{"compound": "Li2BiSbS4", "space_group": "C2", "method": "DFT-HSE06", "V/N [Å³/atom]": 21.2}
{"compound": "LiRaF3", "space_group": "Pm-3m", "method": "r²SCAN+rVV10", "V/N [Å³/atom]": 13.3}
{"compound": "Ta3Te2", "space_group": "I4/mmm", "method": "DFT (LDA)", "V/N [Å³/atom]": 21.4}
{"compound": "β-SbO2", "measured": "volume 12.66 Å³/atom (diffraction)", "method": "DFT-HSE06", "V/N [Å³/atom]": 12.9}
{"compound": "B33 HfPt", "space_group": "Cmcm", "measured": "HfPt (Pm-3m): volume 16.85 Å³/atom (diffraction)", "method": "DFT-r2SCAN", "V/N [Å³/atom]": 18.7}
{"compound": "Na2Mg5Cu4", "space_group": "I4/mmm", "method": "DFT-r2SCAN", "V/N [Å³/atom]": 19.0}
{"compound": "CuTaN2", "space_group": "P21/m", "measured": "CuTaN2 (R-3m): volume 12.38 Å³/atom (293 K, diffraction)", "method": "DFT-PBEsol", "V/N [Å³/atom]": 12.1}
{"compound": "SrPb2Cl6", "space_group": "P31m", "method": "r²SCAN+rVV10", "V/N [Å³/atom]": 25.4}